Task: estimate the r2SCAN+rVV10 result for P6$_3$/mmc ruthenium(0001) on top of F-43m indium phosphide (111)B.
Answer: minimum atom–atom distance between film and substrate 2.32 angstrom and interface dipole -0.122 eV

Q: What does r2SCAN give for monoclinic TaNbO$_4$ (No. 12)?
A: The work of adhesion W$_{ad}$ on Ag(111) (r2SCAN) is 0.21 J m⁻², the interface energy γ$_{int}$ with the (111) face of silver from r²SCAN is 1.63 J m⁻² and the wetting ratio W$_{ad}$/2γ with Ag(111) (r²SCAN) is 0.12.

Task: estimate the r2SCAN+rVV10 with HSE06 band edges result for P-3m1 Zr$_5$Te$_6$(10-10)/R-3m gallium germanium telluride (0001) (remark: this method failed a lab check: a barrier's change between two metals on one substrate).
Answer: Φ$_{Bn}$ 0.438 eV and Φ$_{Bp}$ 0.366 eV

In the lab, TiN (Fm-3m) shows a density of 5.43 g/cm³ (theoretical density) and a cohesive energy of 6.62 eV per atom (NaCl type).
Task: estimate the r2SCAN result for rock-salt TiN (No. 225).
Answer: density 5.42 g/cm^3, decomposition energy (negative if stable) -67 meV atom⁻¹, E$_{coh}$ per atom 6.68 eV/atom and density of states at the Fermi energy 0.41 per eV per atom

Task: estimate the r2SCAN+rVV10 result for P2$_1$/c TlAsS$_2$(001) on top of Fm-3m magnesium oxide (100).
Answer: W$_{sep}$ 0.391 J m⁻², minimum atom–atom distance between film and substrate 2.84 angstrom and interface dipole -0.000858 eV

Q: What does r2SCAN+rVV10 with HSE06 band edges give for the 2D heterostructure indium oxychloride/zirconium diselenide?
A: The ΔE$_c$ (InOCl relative to ZrSe$_2$) is 0.483 eV.

Task: estimate the r2SCAN+rVV10 with HSE06 band edges result for Pnnm platinum digermanide (110)/P4/nmm lanthanum copper oxyselenide (100), lattice match 4 (remark: this method failed a lab check: a barrier's change between two metals on one substrate).
Answer: Φ$_{Bn}$ 1.96 eV and Φ$_{Bp}$ 0.661 eV

Task: estimate the HSE06 + spin-orbit coupling result for the germanium/ZnSe$_{0.8125}$S$_{0.1875}$ heterojunction on Ge(110) (remark: this method failed a lab check: barrier for electrons).
Answer: ΔE$_c$ (ZnSe0.8125S0.1875 relative to Ge) 0.0259 eV

Q: What does r2SCAN+rVV10 give for P6$_3$/mmc titanium monoselenide (10-10) on top of Pm-3m potassium auride oxide (110)?
A: The minimum atom–atom distance between film and substrate is 3.13 angstrom and the interface dipole is 2.19 eV.

Task: estimate the r2SCAN+rVV10 result for P-3m1 CaMg$_2$As$_2$(10-11) on top of P6$_3$mc zinc oxide (10-10).
Answer: W$_{sep}$ 1.27 J m⁻², minimum atom–atom distance between film and substrate 1.94 angstrom and interface dipole -0.925 eV

Task: estimate the r2SCAN+rVV10 with HSE06 band edges result for R-3m AgScO$_2$(0001) grown on I-42d copper indium diselenide (101).
Answer: ΔE$_v$ (AgScO$_2$ relative to CuInSe$_2$) -0.985 eV and ΔE$_c$ (AgScO$_2$ relative to CuInSe$_2$) 1.80 eV

Measurements on Ti2N (I41/amd) find a volume of 12.58 Å³/atom (diffraction).
Task: estimate the r2SCAN result for delta′-Ti$_2$N (No. 141).
Answer: atomic volume 12.6 Å^3/atom

Q: What does HSE06 + spin-orbit coupling give for the Ga$_{0.75}$In$_{0.25}$N/gallium nitride heterojunction on GaN(0001)?
A: The ΔE$_c$ (GaN relative to Ga0.75In0.25N) is 0.656 eV, the calculated energy gap of Ga0.75In0.25N is 2.30 eV and the calculated energy gap of GaN is 3.22 eV.

Task: estimate the r2SCAN+rVV10 result for Im-3m iron(111) on top of I4/mmm VNi$_3$(101).
Answer: W$_{sep}$ 5.40 J m⁻², minimum atom–atom distance between film and substrate 2.28 angstrom and contact potential difference V$_{CPD}$ -0.921 eV

Q: What does r2SCAN+rVV10 with HSE06 band edges give for Amm2 KNbO3(010) on Pnma YScO3(001)?
A: The ΔE$_v$ (KNbO$_3$ relative to YScO$_3$) is -0.567 eV and the ΔE$_c$ (KNbO$_3$ relative to YScO$_3$) is -3.58 eV.

Q: What does r2SCAN+rVV10 with HSE06 band edges give for Fm-3m gold(100)/I4/mcm Ba$_3$TiS$_5$(001) (remark: this method failed a lab check: a barrier's change between two metals on one substrate)?
A: The Φ$_{Bn}$ is 1.11 eV and the Φ$_{Bp}$ is 1.10 eV.

Q: What does r2SCAN give for wurtzite-derived Mg$_2$PN$_3$?
A: The bulk elastic modulus is 162 GPa.

Q: What does r2SCAN+rVV10 with HSE06 band edges give for I4$_1$/amd titanium dioxide (112) grown on P2/c Lu$_2$WO$_6$(100), lattice match 2?
A: The ΔE$_v$ (TiO$_2$ relative to Lu$_2$WO$_6$) is -0.0605 eV and the ΔE$_c$ (TiO$_2$ relative to Lu$_2$WO$_6$) is -1.21 eV.

Task: estimate the r2SCAN+rVV10 with HSE06 band edges result for P42/mnm FeF2(001) on P212121 BeO2H2(001).
Answer: ΔE$_v$ (FeF$_2$ relative to BeO$_2$H$_2$) 2.36 eV and ΔE$_c$ (FeF$_2$ relative to BeO$_2$H$_2$) -1.54 eV

Q: What does HSEsol give for ScAlCO (P63mc)?
A: The magnetization M is 0.00 μB/atom.

Q: What does r2SCAN with hybrid band edges give for a film of a-Si$_{0.9}$Hf$_{0.1}$O$_2$ on gallium nitride (remark: a learned potential made the glass; this method failed a lab check: barrier for electrons)?
A: The ΔE$_c$ (Si$_{0.9}$Hf$_{0.1}$O$_2$ relative to GaN) is 3.75 eV.

Q: What does r2SCAN give for monoclinic Sc$_8$ZrN$_6$ (No. 12)?
A: The E$_f$ is -1.71 eV/atom.

Task: estimate the r2SCAN+rVV10 result for Fm-3m silver(111) on top of P-3m1 samarium oxysulfide (0001) (remark: this method failed a lab check: work of separation).
Answer: W$_{sep}$ 0.776 J m⁻²

Q: What does r2SCAN give for amorphous SiO$_2$/HfO$_2$ with a mixed-oxide dipole layer (50% Ba, 50% Ge) (remark: a learned potential made the glass)?
A: The V$_t$ shift is -0.837 V, the added stack thickness Δt is 2.87 angstrom and the relative energy per cation (crystalline oxide = 0) is -0.887 eV.